DFT results

BLYP run on rhombohedral β-CuCNS, substitutional Cd on the Cu site (CdCu), 6.25% Cd doping finished: calculated widest gap near the Fermi level = 1.199 eV, calculated gap between filled and empty levels = 0.234 eV; vs experiment: undoped CuCNS (beta, hexagonal (rhombohedral), R3m): band gap = 3.6 eV (powder, UV-visible absorption)
r²SCAN+D3(BJ) run on Ba2LaRuO6 (P-1) (remark: not the ground state) finished: calculated widest gap near the Fermi level = 0.974 eV, calculated gap between filled and empty levels = 0.974 eV
HISS+SOC run on PbCdSnS3 (P3m1), neutral S-on-Pb antisite, 24-atom cell finished: calculated widest gap near the Fermi level = 1.269 eV, calculated gap between filled and empty levels = 1.269 eV
DD-RSH-CAM run on monoclinic SrP3 (#12), substitutional Sb on the P site (SbP) (site 4 of 4), 1 in every 24 substituted finished: calculated widest gap near the Fermi level = 0.901 eV, calculated gap between filled and empty levels = 0.901 eV
HSE12s run on orthorhombic Ba3InSe4Br (#69) finished: calculated widest gap near the Fermi level = 3.165 eV, calculated gap between filled and empty levels = 3.165 eV
LDA run on stannite-type CuMn2InSe4 (#121) finished: calculated widest gap near the Fermi level = 0.681 eV, calculated gap between filled and empty levels = 0.681 eV
HSE06 run on rhombohedral Ga3Al4P6As (#160), neutral Al-on-Ga antisite defect (AlGa) (next to 1 As and 3 P), supercell of 42 atoms finished: calculated widest gap near the Fermi level = 1.835 eV, calculated gap between filled and empty levels = 1.835 eV
DD-RSH-CAM run on BaAl2O4 (P6322), S substituting for O (5-fold site), 1 in 24 finished: calculated widest gap near the Fermi level = 7.107 eV, calculated gap between filled and empty levels = 7.107 eV; vs experiment: BaAl2O4 (P63): optical gap = 6.5 eV (roughly, at 10 K, by ultraviolet excitation spectroscopy, on a powder)